{"compound": "MgCd2ZnSe4", "space_group": "P3m1", "method": "HSE06@PBE", "theoretical electronic band gap [eV]": 1.92}
{"compound": "rhombohedral Fe₂MgScY₄", "space_group": "R-3m, rhombohedral", "system": "with the lattice vectors of MgY₄ScOs₂", "method": "PBEsol", "theoretical electronic band gap [eV]": 0.00}
{"compound": "monoclinic GaInO₃", "space_group": "Cm, monoclinic", "method": "HSE06+D4", "theoretical electronic band gap [eV]": 3.08, "experiment": "GaInO3 (β-Ga2O3 type, C2/m): band gap = 3.3 eV (approximate)"}
{"compound": "FeSi-type RuSi", "space_group": "P213", "method": "PBEsol", "theoretical electronic band gap [eV]": 0.23, "experiment": "band gap = 0.26 eV (electrical transport)"}
{"compound": "orthorhombic Al₂As₂BSb", "space_group": "Imm2, orthorhombic", "method": "PBEsol", "theoretical electronic band gap [eV]": 0.73}
{"compound": "cubic Al₃InP₄", "space_group": "P-43m, cubic", "system": "+1% (001) biaxial strain", "method": "PBEsol", "theoretical electronic band gap [eV]": 1.53}
{"compound": "rhombohedral BiKLi₆O₆", "space_group": "R-3m, rhombohedral", "system": "+1.5% strain along [1-100], no Poisson relaxation", "method": "PBE+D4", "theoretical electronic band gap [eV]": 1.41}
{"compound": "Sn4S2TeSe", "space_group": "Pm", "system": "-2.4% biaxial strain in the (001) plane", "method": "rVV10", "theoretical electronic band gap [eV]": 0.25}